Calculated properties

With PBEsol, we obtain for LiAlPI (P63mc) (-1% biaxial strain in the (0001) plane) a unit-cell parameter a of 4.208 Å, a unit-cell parameter c of 13.23 Å, a volumetric mass density of 3.140 g/cm3, a nearest-neighbor distance averaged over all atoms of 2.413 Å, a minimum distance from Li to its nearest neighbors of 2.434 Å and a d_max from Li to its first coordination shell of 2.434 Å. With LDA, we obtain for InGaSe2 (I4/mcm) a unit-cell parameter a of 7.782 Å, a unit-cell parameter c of 6.210 Å, a volumetric mass density of 6.050 g/cm3, a nearest-neighbor distance averaged over all atoms of 2.591 Å, a minimum distance from In to its nearest neighbors of 3.105 Å and a d_max from In to its first coordination shell of 3.284 Å. In experiments on it, a = 8.051, c = 6.317 Å (X-ray diffraction).